First-principles data

LaTiRuO6 (P6_322), temperature: 300 by Boltzmann equation in r2SCAN+U (remark: without scattering by spins) -> directionally averaged κL at 300 K (BTE, r2SCAN+U) 5.74 W/mK, minimum over directions of the lattice thermal conductivity κl at 300 K from Boltzmann transport using r2SCAN with a Hubbard U correction 5.59 W/mK, lattice thermal conductivity anisotropy κ_max/κ_min at 300 K (r2SCAN+U, BTE) 1.04
TiV2O7 (P21/c), temperature: 300 by Boltzmann equation in r2SCAN+U -> directionally averaged κL at 300 K (BTE, r2SCAN+U) 1.69 W/mK, minimum over directions of the lattice thermal conductivity κl at 300 K from Boltzmann transport using r2SCAN with a Hubbard U correction 1.31 W/mK, lattice thermal conductivity anisotropy κ_max/κ_min at 300 K (r2SCAN+U, BTE) 1.75, r2SCAN+U average phonon linewidth-to-frequency ratio at 300 K 4.5 %, fraction of the lattice thermal conductivity from wave-like tunneling at 300 K in r2SCAN with a Hubbard U correction 37 %
Cs2Ni2Mo3O12 (P213), temperature: 300 by Boltzmann equation in r2SCAN+U (remark: without scattering by spins) -> directionally averaged κL at 300 K (BTE, r2SCAN+U) 0.91 W/mK, minimum over directions of the lattice thermal conductivity κl at 300 K from Boltzmann transport using r2SCAN with a Hubbard U correction 0.91 W/mK, lattice thermal conductivity anisotropy κ_max/κ_min at 300 K (r2SCAN+U, BTE) 1.00
BaCu2O4 (Cmmm), temperature: 300 by Boltzmann equation in r2SCAN+U -> directionally averaged κL at 300 K (BTE, r2SCAN+U) 10.05 W/mK, smallest principal value of the r2SCAN+U lattice thermal conductivity tensor at 300 K 2.96 W/mK, κ_lat anisotropy (most conductive over least conductive direction) at T = 300 K calculated with r2SCAN+U 7.9, r2SCAN+U average phonon linewidth-to-frequency ratio at 300 K 1.7 %, wave-like tunneling fraction of the lattice thermal conductivity at 300 K from the Boltzmann transport equation with r2SCAN+U 5.47 %
NaCuO2 (Pnnm), temperature: 300 by Boltzmann equation in r2SCAN+U -> directionally averaged κL at 300 K (BTE, r2SCAN+U) 15.47 W/mK, smallest principal value of the r2SCAN+U lattice thermal conductivity tensor at 300 K 4.83 W/mK, κ_lat anisotropy (most conductive over least conductive direction) at T = 300 K calculated with r2SCAN+U 7.4, r2SCAN+U average phonon linewidth-to-frequency ratio at 300 K 2.3 %, wave-like tunneling fraction of the lattice thermal conductivity at 300 K from the Boltzmann transport equation with r2SCAN+U 1.51 %
Rb2CuOsO6 (I4/mmm), temperature: 300 by Boltzmann equation in r2SCAN+U (remark: without scattering by spins) -> directionally averaged κL at 300 K (BTE, r2SCAN+U) 3.50 W/mK, smallest principal value of the r2SCAN+U lattice thermal conductivity tensor at 300 K 1.12 W/mK, κ_lat anisotropy (most conductive over least conductive direction) at T = 300 K calculated with r2SCAN+U 4.2
Na3AgCu4O8 (C2/m), temperature: 300 by Boltzmann equation in r2SCAN+U -> directionally averaged κL at 300 K (BTE, r2SCAN+U) 10.28 W/mK, smallest principal value of the r2SCAN+U lattice thermal conductivity tensor at 300 K 2.39 W/mK, κ_lat anisotropy (most conductive over least conductive direction) at T = 300 K calculated with r2SCAN+U 10.8, r2SCAN+U average phonon linewidth-to-frequency ratio at 300 K 2.1 %, wave-like tunneling fraction of the lattice thermal conductivity at 300 K from the Boltzmann transport equation with r2SCAN+U 5.00 %
MoO3 (I4/m), temperature: 300 by Boltzmann equation in r2SCAN+U -> directionally averaged κL at 300 K (BTE, r2SCAN+U) 4.74 W/mK, smallest principal value of the r2SCAN+U lattice thermal conductivity tensor at 300 K 2.71 W/mK, κ_lat anisotropy (most conductive over least conductive direction) at T = 300 K calculated with r2SCAN+U 3.2, r2SCAN+U average phonon linewidth-to-frequency ratio at 300 K 2.0 %, wave-like tunneling fraction of the lattice thermal conductivity at 300 K from the Boltzmann transport equation with r2SCAN+U 6.54 %
ScMo(BO3)2 (R-3), temperature: 300 by Boltzmann equation in r2SCAN+U (remark: without scattering by spins) -> directionally averaged κL at 300 K (BTE, r2SCAN+U) 23.18 W/mK, smallest principal value of the r2SCAN+U lattice thermal conductivity tensor at 300 K 19.5 W/mK, lattice thermal conductivity anisotropy κ_max/κ_min at 300 K (r2SCAN+U, BTE) 1.28
Ca2AgNi2V2O8(AsO4) (P21/c), temperature: 300 by Boltzmann equation in r2SCAN+U (remark: without scattering by spins) -> directionally averaged κL at 300 K (BTE, r2SCAN+U) 1.48 W/mK, minimum over directions of the lattice thermal conductivity κl at 300 K from Boltzmann transport using r2SCAN with a Hubbard U correction 1.34 W/mK, lattice thermal conductivity anisotropy κ_max/κ_min at 300 K (r2SCAN+U, BTE) 1.25
Ni2Cr2Ti2O9 (P-3c1), temperature: 300 by Boltzmann equation in r2SCAN+U (remark: without scattering by spins) -> directionally averaged κL at 300 K (BTE, r2SCAN+U) 10.68 W/mK, smallest principal value of the r2SCAN+U lattice thermal conductivity tensor at 300 K 10 W/mK, lattice thermal conductivity anisotropy κ_max/κ_min at 300 K (r2SCAN+U, BTE) 1.10
delafossite LaCuO2 (R-3m), temperature: 300 by Boltzmann equation in r2SCAN+U -> directionally averaged κL at 300 K (BTE, r2SCAN+U) 16.49 W/mK, smallest principal value of the r2SCAN+U lattice thermal conductivity tensor at 300 K 13.58 W/mK, κ_lat anisotropy (most conductive over least conductive direction) at T = 300 K calculated with r2SCAN+U 1.6, r2SCAN+U average phonon linewidth-to-frequency ratio at 300 K 2.5 %, wave-like tunneling fraction of the lattice thermal conductivity at 300 K from the Boltzmann transport equation with r2SCAN+U 0.90 %
NiO (Fm-3m), temperature: 300 by Boltzmann equation in r2SCAN+U (remark: without scattering by spins) -> directionally averaged κL at 300 K (BTE, r2SCAN+U) 41.89 W/mK, smallest principal value of the r2SCAN+U lattice thermal conductivity tensor at 300 K 41.9 W/mK, lattice thermal conductivity anisotropy κ_max/κ_min at 300 K (r2SCAN+U, BTE) 1.00; vs observed: thermal conductivity = 0.4 W/(cm K), or 40 W/(m K) (273 K)
LaTiSbO6 (P312), temperature: 300 by Boltzmann equation in r2SCAN+U -> directionally averaged κL at 300 K (BTE, r2SCAN+U) 5.15 W/mK, minimum over directions of the lattice thermal conductivity κl at 300 K from Boltzmann transport using r2SCAN with a Hubbard U correction 4.48 W/mK, lattice thermal conductivity anisotropy κ_max/κ_min at 300 K (r2SCAN+U, BTE) 1.22, mean fractional linewidth ⟨Γ/ω⟩ at T = 300 K from the r2SCAN+U phonon Boltzmann equation 1.90 %, wave-like tunneling fraction of the lattice thermal conductivity at 300 K from the Boltzmann transport equation with r2SCAN+U 4.60 %
Li2VO2Cl (C2/m), temperature: 300 by Boltzmann equation in r2SCAN+U (remark: without scattering by spins) -> directionally averaged κL at 300 K (BTE, r2SCAN+U) 4.33 W/mK, smallest principal value of the r2SCAN+U lattice thermal conductivity tensor at 300 K 3.00 W/mK, κ_lat anisotropy (most conductive over least conductive direction) at T = 300 K calculated with r2SCAN+U 1.7
Ca2Co11O22 (P-1), temperature: 300 by Boltzmann equation in r2SCAN+U (remark: without scattering by spins) -> directionally averaged κL at 300 K (BTE, r2SCAN+U) 23.81 W/mK, smallest principal value of the r2SCAN+U lattice thermal conductivity tensor at 300 K 1.93 W/mK, κ_lat anisotropy (most conductive over least conductive direction) at T = 300 K calculated with r2SCAN+U 19.3
Zn2FeF6 (C2/m), temperature: 300 by Boltzmann equation in r2SCAN+U (remark: without scattering by spins) -> directionally averaged κL at 300 K (BTE, r2SCAN+U) 4.49 W/mK, smallest principal value of the r2SCAN+U lattice thermal conductivity tensor at 300 K 2.46 W/mK, κ_lat anisotropy (most conductive over least conductive direction) at T = 300 K calculated with r2SCAN+U 2.8
layered LiCoO2 (R-3m), temperature: 300, grain: 20 by Boltzmann equation in r2SCAN+U -> directionally averaged κL at 300 K (BTE, r2SCAN+U) 30.27 W/mK, minimum over directions of the lattice thermal conductivity κl at 300 K from Boltzmann transport using r2SCAN with a Hubbard U correction 8.46 W/mK, lattice thermal conductivity anisotropy κ_max/κ_min at 300 K (r2SCAN+U, BTE) 4.87, mean fractional linewidth ⟨Γ/ω⟩ at T = 300 K from the r2SCAN+U phonon Boltzmann equation 1.40 %, wave-like tunneling fraction of the lattice thermal conductivity at 300 K from the Boltzmann transport equation with r2SCAN+U 1.00 %, orientationally averaged lattice contribution to the thermal conductivity for a crystallite size of 20 nm at 300 K (DFT+U, r2SCAN functional) 12.9 W/mK; vs observed: thermal conductivity = 4 W/(m K) (polycrystal, 280 K, steady-state)
Ni2Mn2Cr2O9 (P-3c1), temperature: 300 by Boltzmann equation in r2SCAN+U (remark: without scattering by spins) -> directionally averaged κL at 300 K (BTE, r2SCAN+U) 27.13 W/mK, smallest principal value of the r2SCAN+U lattice thermal conductivity tensor at 300 K 26.8 W/mK, lattice thermal conductivity anisotropy κ_max/κ_min at 300 K (r2SCAN+U, BTE) 1.04
Ag3Cu8AuO6 (C2/m), temperature: 300 by Boltzmann equation in r2SCAN+U -> directionally averaged κL at 300 K (BTE, r2SCAN+U) 1.58 W/mK, minimum over directions of the lattice thermal conductivity κl at 300 K from Boltzmann transport using r2SCAN with a Hubbard U correction 1.32 W/mK, mean fractional linewidth ⟨Γ/ω⟩ at T = 300 K from the r2SCAN+U phonon Boltzmann equation 3.80 %
2H-YCuO2, temperature: 300 by Boltzmann equation in r2SCAN+U -> directionally averaged κL at 300 K (BTE, r2SCAN+U) 23.13 W/mK, smallest principal value of the r2SCAN+U lattice thermal conductivity tensor at 300 K 19.9 W/mK, lattice thermal conductivity anisotropy κ_max/κ_min at 300 K (r2SCAN+U, BTE) 1.49, mean fractional linewidth ⟨Γ/ω⟩ at T = 300 K from the r2SCAN+U phonon Boltzmann equation 1.55 %, wave-like tunneling fraction of the lattice thermal conductivity at 300 K from the Boltzmann transport equation with r2SCAN+U 0.67 %
MnAl2GeO6 (R3), temperature: 300 by Boltzmann equation in r2SCAN+U (remark: without scattering by spins) -> directionally averaged κL at 300 K (BTE, r2SCAN+U) 11.99 W/mK, smallest principal value of the r2SCAN+U lattice thermal conductivity tensor at 300 K 10.7 W/mK, lattice thermal conductivity anisotropy κ_max/κ_min at 300 K (r2SCAN+U, BTE) 1.17
Cs5Tl3Ni8Cr12O48 (R3), temperature: 300 by Boltzmann equation in r2SCAN+U (remark: without scattering by spins) -> directionally averaged κL at 300 K (BTE, r2SCAN+U) 0.68 W/mK, minimum over directions of the lattice thermal conductivity κl at 300 K from Boltzmann transport using r2SCAN with a Hubbard U correction 0.66 W/mK, lattice thermal conductivity anisotropy κ_max/κ_min at 300 K (r2SCAN+U, BTE) 1.03
NaMoO2 (P6_3/mmc), temperature: 300 by Boltzmann equation in r2SCAN+U (remark: without scattering by spins) -> directionally averaged κL at 300 K (BTE, r2SCAN+U) 17.66 W/mK, smallest principal value of the r2SCAN+U lattice thermal conductivity tensor at 300 K 7.02 W/mK, κ_lat anisotropy (most conductive over least conductive direction) at T = 300 K calculated with r2SCAN+U 3.3